Computed values

When PbGe₅ (lead germanide) (P4̄m2) is calculated with HISS, the volume is 25.0 Å³ per atom.
Measurements on unstrained BaTiO3 (R3m) find a volume of 12.83 Å³/atom (diffraction). We ran r²SCAN on rhombohedral BaTiO₃ (ε_[112̄0] = +0.75%, uniaxial) and found that its volume is 13.1 Å³ per atom.
When AgCuCdSnSe₄ (I4̄) is calculated with r²SCAN, the volume is 26.2 Å³ per atom.
We ran r²SCAN on Sr₂Hf₃S₈ (strontium hafnium sulfide) (C2/m) (pressurized to 6 GPa) and found that its volume is 23.4 Å³ per atom.
We ran PET-OMat-S (machine-learned potential) on Cs₂MoF₅ (cesium molybdenum fluoride) (P4/mmm) (remark: not the ground state) and found that its volume is 24.6 Å³ per atom.
When As₂OSe₂ (C2/m) is calculated with r²SCAN+D3(BJ), the volume is 21.7 Å³ per atom.
We ran PET-OMat-S (machine-learned potential) on ZrTiAg (I4mm) (+1% uniaxial strain along [100]) and found that its volume is 19.5 Å³ per atom.
When Cs₅H₄F (R3̄m) is calculated with OFR2, the volume is 29.6 Å³ per atom.